DFT results

Compound; Space group; System; Theory; Remark; Volume [Å³/atom]; experimental value
ScIn3GaN5; R3m; -2.25% equibiaxial strain in (0001); PET-MAD-S 1.6+D3(BJ) (machine-learned potential); -; 14; -
weberite-type Y3TaO7; C222_1; -; LDA; -; 13; volume 13.17 Å³/atom (diffraction)
CuSnBi; P6_3mc; under 2 GPa pressure; HSE06; doubtful: it relaxed to a cell whose proportions differ from the given one's by over 8%; 24; -
Rh3Ir; Pm-3m; -; PET-OMat-S (machine-learned potential); -; 14; -
AgInSTe; I2_12_12_1; -; N12; -; 28; -
CsRbThSnS4; P2/m; -; HSE06; -; 31; -
AgAs; P-3m1; -; r2SCAN; -; 22; -
ordered Sn0.6Si0.4; R-3m; -; r2SCAN; -; 29; -